{"formula": "CaZn₅", "sg": "P6/mmm", "xc": "PBE", "mean density of states in a window of roughly ±0.2 eV centred on E_F [states/eV per atom]": 0.334}
{"formula": "Hf₃Zr", "sg": "Pmm2", "case": "(010) plane strained biaxially by +1.2%", "xc": "r2SCAN", "mean density of states in a window of roughly ±0.2 eV centred on E_F [states/eV per atom]": 0.676, "Fermi velocity averaged over the Fermi surface [10⁵ m/s]": 4.052}
{"formula": "InGaSTe₂", "case": "freestanding sheet, lattice fixed to that of InSbSTe₂", "xc": "PBEsol", "mean density of states in a window of roughly ±0.2 eV centred on E_F [states/eV per atom]": 0.430}
{"formula": "Li2AgP", "sg": "P63/mmc", "case": "at 1.5 GPa", "xc": "revPBE", "mean density of states in a window of roughly ±0.2 eV centred on E_F [states/eV per atom]": 0.063}
{"formula": "Heusler TiNi₂Ga", "xc": "r2SCAN", "mean density of states in a window of roughly ±0.2 eV centred on E_F [states/eV per atom]": 0.792, "Fermi velocity averaged over the Fermi surface [10⁵ m/s]": 3.026}
{"formula": "K₂CuGaH₆", "sg": "Fm3̄m", "case": "pressurized to 3 GPa", "xc": "PBE", "mean density of states in a window of roughly ±0.2 eV centred on E_F [states/eV per atom]": 0.115}
{"formula": "Nb₄CN₃", "sg": "Pm", "case": "(100) plane strained biaxially by -1.5%", "xc": "LDA", "mean density of states in a window of roughly ±0.2 eV centred on E_F [states/eV per atom]": 0.454}
{"formula": "Hf2Ti2CN3", "sg": "R-3m", "case": "+1.5% uniaxial strain along [0001]", "xc": "PBE", "mean density of states in a window of roughly ±0.2 eV centred on E_F [states/eV per atom]": 0.335, "total energy per atom referenced to zero strain [meV per atom]": 3.041, "tension-positive uniaxial stress [GPa]": 5.945}
{"formula": "Pd", "sg": "Fm-3m", "case": "at 1.5 GPa", "measured": "Pd (fcc, Fm-3m) at ambient pressure: melting point 1555 °C", "xc": "r2SCAN", "mean density of states in a window of roughly ±0.2 eV centred on E_F [states/eV per atom]": 2.055, "Fermi velocity averaged over the Fermi surface [10⁵ m/s]": 2.948, "m.p. [K]": 1627}
{"formula": "Ta₂WS₆", "sg": "Cm", "xc": "LDA", "mean density of states in a window of roughly ±0.2 eV centred on E_F [states/eV per atom]": 0.539}
{"formula": "HfTaTe₄", "case": "freestanding sheet, both in-plane lattice constants changed by +2%", "xc": "LDA", "mean density of states in a window of roughly ±0.2 eV centred on E_F [states/eV per atom]": 0.522}
{"formula": "HfTiSe₂Te₂", "case": "freestanding sheet", "xc": "PBEsol", "remark": "doubtful", "mean density of states in a window of roughly ±0.2 eV centred on E_F [states/eV per atom]": 0.287}
{"formula": "Ni₂Sn", "sg": "P6₃/mmc", "xc": "r2SCAN", "mean density of states in a window of roughly ±0.2 eV centred on E_F [states/eV per atom]": 0.591}
{"formula": "Ni₂RuCuAl₂", "sg": "P4̄m2", "case": "pressurized to 20 GPa", "xc": "PBEsol", "mean density of states in a window of roughly ±0.2 eV centred on E_F [states/eV per atom]": 0.744}
{"formula": "FePtNi₆", "sg": "Pmm2", "xc": "revPBE", "mean density of states in a window of roughly ±0.2 eV centred on E_F [states/eV per atom]": 1.238, "spin polarization near the Fermi level [%]": -70.28, "largest atomic spin magnetic moment [μ_B]": 2.921}
{"formula": "HfTa₂C₂Si", "sg": "P3̄m1", "xc": "PBE", "mean density of states in a window of roughly ±0.2 eV centred on E_F [states/eV per atom]": 0.576}
{"formula": "Ga3Sb2As", "sg": "P3m1", "case": "+1.5% biaxial strain in the (0001) plane", "xc": "PBEsol", "mean density of states in a window of roughly ±0.2 eV centred on E_F [states/eV per atom]": 0.039, "total energy per atom referenced to zero strain [meV per atom]": 4.283, "mean in-plane normal stress in the tension-positive convention [GPa]": 1.759}
{"formula": "NiFe", "sg": "P4/nmm", "case": "-1% biaxial strain in the (110) plane", "measured": "unstrained NiFe (alloy, Fm-3m): ordered moment 2.6 μB (for Fe, neutron diffuse scattering)", "xc": "vdW-DF", "mean density of states in a window of roughly ±0.2 eV centred on E_F [states/eV per atom]": 0.860, "Fermi velocity averaged over the Fermi surface [10⁵ m/s]": 3.135, "spin polarization near the Fermi level [%]": -50.85, "largest atomic spin magnetic moment [μ_B]": 2.586}
{"formula": "NiGe (nickel germanide)", "sg": "F4̄3m", "xc": "PBEsol", "mean density of states in a window of roughly ±0.2 eV centred on E_F [states/eV per atom]": 0.525, "Fermi velocity averaged over the Fermi surface [10⁵ m/s]": 7.846, "ΔE relative to Pnma [meV per atom]": 686.8}
{"formula": "CaPtZnGa", "sg": "R3m", "case": "lattice fixed to that of SrPtZnGa", "xc": "r2SCAN", "mean density of states in a window of roughly ±0.2 eV centred on E_F [states/eV per atom]": 0.431, "Fermi velocity averaged over the Fermi surface [10⁵ m/s]": 6.370}
{"formula": "Ge₅Si₂C₃", "sg": "Cm", "case": "pressurized to 12 GPa", "xc": "LDA", "mean density of states in a window of roughly ±0.2 eV centred on E_F [states/eV per atom]": 0.234}
{"formula": "rock-salt HfC", "sg": "Fm-3m", "xc": "PBEsol", "mean density of states in a window of roughly ±0.2 eV centred on E_F [states/eV per atom]": 0.144, "ħω_p (directional average) [eV]": 3.546, "direction-averaged ρλ [10⁻¹⁶ Ω m²]": 27.06}
{"formula": "CdS (cadmium sulfide)", "sg": "P6̄m2", "xc": "WC", "remark": "doubtful", "mean density of states in a window of roughly ±0.2 eV centred on E_F [states/eV per atom]": 0.172}
{"formula": "VZn₂Al", "sg": "P4/mmm", "xc": "PBEsol", "mean density of states in a window of roughly ±0.2 eV centred on E_F [states/eV per atom]": 0.331, "Fermi velocity averaged over the Fermi surface [10⁵ m/s]": 4.452}